At the r2SCAN meta-GGA level, intermetallic Ca2NiZn2 (Ibam, No. 72) shows a density of states at the Fermi level of 0.40 per eV per atom. According to r2SCAN meta-GGA, intermetallic Hf2Pd (Fd-3m, No. 227) has an unscreened free-electron (Drude) plasma energy of 1.83 eV, a lowest plasmon frequency of 15.15 eV, a total solar absorptance of an opaque surface of 48 %, a T_vis of a 10 nm film of 25 % and an average interband contribution to Im(ε) in the 800–2500 nm range of 36. According to HSE06 hybrid DFT, AgAuTe2 (silver gold telluride) (C2/m, No. 12) has a calculated E_gap of 0.0 eV. At the r²SCAN+U level, Ba2InUO6 (barium indium uranium oxide) (I4/m, No. 87) shows a formation energy relative to the convex hull of 0.0 meV atom⁻¹ and a crystallographic density D_x of 7.62 g/cm3. At the r2SCAN meta-GGA level, intermetallic BaZn5Ga7 (Imm2, No. 44) shows a density of states at the Fermi level of 0.31 per eV per atom. At the r2SCAN meta-GGA level, intermetallic Ba2Pd2Zn15 (R-3m, No. 166) shows a real permittivity ε′ at 633 nm of -12 and an imaginary permittivity ε″ at 633 nm of 21. According to HSE06 hybrid DFT, BiNi2FeO6 (R3) has a calculated smallest direct band-gap energy E_g,dir of 1.88 eV and a calculated band gap in the presence of spin-orbit coupling of 1.81 eV. At the r²SCAN+U shifted to the HSE06 gap level, Cu3CoF8 (copper cobalt fluoride) (P1, No. 1) shows a photon energy at which the direct absorption coefficient reaches 1 μm⁻¹ of 2.90 eV, a calculated absorption onset relative to the band gap of 0.01 eV, a photon energy at which the direct absorption coefficient reaches 10 μm⁻¹ of 3.25 eV, an α_direct at λ = 589 nm of 0.00 per μm and a photovoltaic efficiency limit of a 0.5 μm film from direct optical transitions of 5.6 %. At the r2SCAN meta-GGA level, Rh3Zn2Si (rhodium zinc silicide) (Cmmm, No. 65) shows a mean Bader effective charge Q_B of Rh of -0.64 e, a mean Bader effective charge Q_B of Zn of 0.50 e and a mean Bader effective charge Q_B of Si of 0.92 e. At the r²SCAN+rVV10 level, As4Te3 (R-3m) shows a L* (CIELAB colour) of 90, an a* (CIELAB colour) of -2, a CIELAB b* (+ yellow, − blue) of -3 and a CIELAB chroma of 3. At the r2SCAN meta-GGA level, intermetallic Ti2V3Cr (R-3m, No. 166) shows a μ_0M_s of 0.27 T and a DOS spin polarization at E_F of -63 %. According to r2SCAN meta-GGA, PrNiP (praseodymium nickel phosphide) (P6_3/mmc, No. 194) has a wavelength at the reflectance minimum of 460 nm and a R at the reflectance dip of 29 %. At the r2SCAN meta-GGA level, intermetallic Mg3TiPt4 (Pmma, No. 51) shows an avg. Bader vol. (Mg) of 5.1 Å^3, an avg. Bader vol. (Ti) of 9.5 Å^3 and an avg. Bader vol. (Pt) of 24.8 Å^3. At the r2SCAN meta-GGA level, YMgInGe2 (P3m1) shows an interband ε_2 at 3 eV of 21 and an interband ε_2 at 5 eV of 8.4. At the r²SCAN+rVV10 shifted to the HSE06 gap level, Rb2Se5 (P212121) shows a calculated absorption onset relative to the band gap of 0.13 eV, a photon energy at which the direct absorption coefficient reaches 10 μm⁻¹ of 2.04 eV, an α_direct at λ = 589 nm of 13 per μm and a photovoltaic efficiency limit of a 0.5 μm film from direct optical transitions of 25.4 %. At the r²SCAN+rVV10 level, the 121Sb Mössbauer effect in Ac3SbS6 (Cmc2_1, No. 36) shows a δ_IS (Sb, rel. to InSb) of -6.63 mm/s, a Sb quadrupole coupling constant of 5.26 mm/s, a V_zz(Sb) of -12.0 ×10²¹ V/m² and an EFG asymmetry parameter η at the Sb site of 0.52. According to r²SCAN+U, TiCr4La4BaO15 (Cmmm, No. 65) has a total magnetic moment per atom of 0.0 μB/atom. According to r2SCAN meta-GGA, intermetallic Y2Zn3 (Immm, No. 71) has a width of the hyperbolic frequency range of 0.00 eV and an average interband contribution to Im(ε) in the 800–2500 nm range of 38. When Ru (P63/mmc) is measured, the volume is 13.57 Å³/atom (diffraction). At the r2SCAN meta-GGA level, Ru (Fmm2) shows a volume per atom of 14 A^3/atom. According to r2SCAN meta-GGA, Cu2WO5 (copper tungsten oxide) (C2/m, No. 12) has a C46 of 17.4 GPa. At the r²SCAN+U level, tetragonal spinel TiMn2O4 shows an electron DOS effective mass of 2.4 m_0, an effective conduction band density of states (300 K) of 9.2e+19 cm⁻³, an energy of the next same-spin conduction band above the lowest conduction band of 0.02 eV, an energy of the opposite-spin conduction band minimum above the CBM of 0.15 eV, an effective mass of a hole (m*_h) of 3.1 m_0 and a hole DOS effective mass of 2.2 m_0. At the r²SCAN+rVV10 level, NiP2S6 (C2, No. 5) shows an intralayer electron effective mass of 0.98 m_0, an electron DOS effective mass of 2.1 m_0, an effective conduction band density of states (300 K) of 7.7e+19 cm⁻³, an energy offset of the second conduction band from the first of 0.28 eV, an effective mass of a hole (m*_h) of 1.6 m_0 and a hole mass m_h along the layers of 1.2 m_0. At the r²SCAN+rVV10 level, Sn2Cd2SbP3 (C2, No. 5) shows a rigidity modulus of 27.5 GPa, a Young's modulus of 71.5 GPa, a Poisson ratio of 0.30, a crystallographic density D_x of 5.16 g/cm3, a bulk modulus under hydrostatic loading of 60.1 GPa and an A_U of 0.71. At the r²SCAN+rVV10 level, C8H14MgN4O8 (P21/c) shows a closest O–H contact distance of 0.98 Å, a closest N–H contact distance of 1.03 Å, a closest C–H contact distance of 1.08 Å, a closest C–O contact distance of 1.27 Å, a closest C–N contact distance of 1.30 Å and a closest Mg–O contact distance of 2.04 Å.